Simulation summary

With r2SCAN+rVV10, we obtain for Rb$_3$BiO (space group No. 8) an E$_f$ of -0.95 eV atom⁻¹.
With r²SCAN, we obtain for titanium(IV) oxide (space group No. 12) a V/N of 11.0 Å3/atom. Measurements on TiO2 (P42/mnm) find a volume of 10.41 Å³/atom (diffraction).
Calculations on ThGe$_3$ (space group No. 63) with r²SCAN yield a magnetic moment per atom of 0.00 μB/atom.
Calculations on rhodium monogermanide (space group No. 14) with r²SCAN yield a compression modulus of 166 GPa.
Calculations on Li2GdSiN3 (space group C2/m) with r2SCAN+rVV10 yield a compression modulus of 80 GPa.
Calculations on SrMgBe4N4 (space group P4/mcc) with HSE06 yield a theoretical electronic band gap of 3.40 eV.
Calculations on hexagonal MnFeP with r²SCAN yield a maximum on-site magnetic moment of 3.14 Bohr magnetons, a saturation magnetization of 1.53 T, a magnitude of the spin polarization at the Fermi level of 18 % and a ferromagnetic stabilization energy relative to the lowest competing magnetic order of 88 meV per magnetic atom. Experimentally, MnFeP (Pnma) has an ordered moment of 2.6 μB (for Mn).
Calculations on RbK2Ta(O2)4 (space group I-42m) with r2SCAN+rVV10 yield a magnetic moment per atom of 0.00 μB/atom.
With r2SCAN+rVV10, we obtain for RaLaSiO$_2$N$_2$H (space group No. 62) a density ρ of 6.91 g/cm³, an E$_{compound}$ − E$_{competing}$ phases of 49 meV per atom and a crystal binding energy relative to isolated atoms of 5.65 eV atom⁻¹.
Calculations on SrIrF6 (space group R-3) with r2SCAN+rVV10 (remark: the magnetic order is undecided) yield a maximum on-site magnetic moment of 0.52 Bohr magnetons, a saturation magnetization of 0.10 T and a ferromagnetic stabilization energy relative to the lowest competing magnetic order of 0.0 meV per magnetic atom.
Calculations on Lu2YC (space group P3m1) with r2SCAN+D4 yield an average surface energy of the equilibrium crystal shape of 1.28 J/m2, a percentage area of the main crystallographic form in the equilibrium habit of 32 %, a particle flatness (Wulff model) of 1.15, an equilibrium crystal shape (ECS) elongation of 1, a degree of sphericity of the equilibrium crystal habit of 0.93 and a formation energy of a 5 nm nanoparticle of -0.106 eV atom⁻¹.
With HSE06, we obtain for Be$_{49}$C$_{17}$N$_{10}$ (space group No. 216) a theoretical electronic band gap of 2.32 eV.
With r²SCAN, we obtain for Al$_2$Ti$_7$O$_{15}$ (space group No. 12) an equilibrium crystal shape (ECS) elongation of 1.25, a particle flatness (Wulff model) of 1.18, a percentage area of the main crystallographic form in the equilibrium habit of 28 %, an average surface energy of the equilibrium crystal shape of 1.27 J/m2 and a formation energy of a 5 nm nanoparticle of -3.147 eV atom⁻¹.
Calculations on AlSF (space group No. 131) with r²SCAN yield a density ρ of 3.07 g/cm³, an E$_{compound}$ − E$_{competing}$ phases of 27 meV per atom and a crystal binding energy relative to isolated atoms of 4.86 eV atom⁻¹.
With r²SCAN, we obtain for the (10-10) surface of InAs3O9 (space group P-6c2) a specific surface energy of 0.64 J/m2.
Calculations on Be$_2$Al$_2$O$_5$ (space group No. 20) with HSE06 yield a theoretical minimum direct band gap of 8.16 eV, a density ρ of 3.54 g/cm³ and an E$_{compound}$ − E$_{competing}$ phases of 149 meV per atom.
Calculations on ordered Hf$_{0.75}$Zr$_{2.25}$O (space group No. 155) with r²SCAN yield an E$_f$ of -1.50 eV atom⁻¹.
Calculations on interstitial H in Cu4Ga3AlTe8 (space group P-4) with the study of a defect in HSE06 (with r2SCAN+rVV10's lattice and size correction) yield a donor ionisation energy E$_C$ − E$_D$ calculated with HSE06 of 1.04 eV, a defect acceptor charge transition level (CTL) relative to E$_V$ from the HSE06 hybrid functional of 0.54 eV, a HSE06 trap depth of the deepest defect level, relative to the nearest band edge of 0.54 eV and a formation energy of interstitial H⁺ at the valence band maximum (HSE06, relative to H$_2$ gas) of 1.57 eV.
Calculations on a ReB2-type ruthenium diboride(10$\bar{1}$0) slab (sites: 1) with RPA, on RPBE's structures yield an E$_{ads}$(H) from the RPA of -0.60 eV, an E$_{ads}$(S) from the RPA of -1.49 eV and a RPA adsorption energy of H relative to that of S of 0.88 eV.
With r²SCAN, we obtain for the (11-1) surface of CeZr6Sn16TcO48 (space group C2/m) a specific surface energy of 1.18 J/m2.
With RPBE, we obtain for an ordered TaGa$_{2.5}$Al$_{0.5}$(114) slab (space group No. 119) a DFT (RPBE) adsorption energy for C* of 2.39 eV.
With GGA-PBEsol, we obtain for monoclinic InGaO$_3$ (space group No. 12) a V/N of 12.4 Å3/atom. In experiments on InGaO3 (P63/mmc), the volume is 11.42 Å³/atom (diffraction).
With r²SCAN, we obtain for BaCu$_2$VO$_5$ (space group No. 19) a maximum on-site magnetic moment of 0.58 Bohr magnetons, a saturation magnetization of 0.00 T and a ferromagnetic stabilization energy relative to the lowest competing magnetic order of -17 meV per magnetic atom.
With r2SCAN+rVV10, we obtain for a trisodium antimonate(10$\bar{1}$) slab (space group No. 13) a specific surface energy of 0.81 J/m2.
Calculations on an ordered Mg$_{0.8}$Cd$_{0.2}$O(31$\bar{2}$) slab (space group No. 12) with r²SCAN yield a specific surface energy of 0.94 J/m2.
With HSE06, we obtain for proustite silver orthothioarsenite a theoretical minimum direct band gap of 2.47 eV and a theoretical SOC-corrected band gap of 1.89 eV. Measurements on it find a smallest direct gap of 2.17 eV (optical absorption) and a band gap of 2.0 eV (approximate).
Calculations on the (110) surface of NiGa2 (space group Fm-3m) (no spin) with r²SCAN yield a workfunction of 4.66 eV.
Calculations on ordered In$_{6.5}$Ga$_{1.5}$Sb$_{11}$ (space group No. 156) (spin polarization neglected) with r2SCAN+rVV10 yield a V/N of 32.9 Å3/atom.
With RPBE, we obtain for WB$_6$O$_{12}$ (space group No. 148) (compare: mixture) a RPBE equilibrium volume of 12.00 Å3/atom and an E$_{form}$ (GGA-RPBE) of -2.168 eV atom⁻¹.
With the study of a defect (r2SCAN, against HSE06's band edges), we obtain for interstitial H in CuI (space group Pnma) a defect formation energy for a midgap Fermi level, minimized over the allowed atomic chemical potentials of 1.77 eV.
Calculations on the (101) surface of Sc5Hf2Ta3Os10 (space group Immm) with r²SCAN yield a specific surface energy of 3.07 J/m2.
With r²SCAN, we obtain for an Ag$_7$MgBeAl$_7$Te$_{16}$(100) slab (space group No. 3) a specific surface energy of 0.29 J/m2.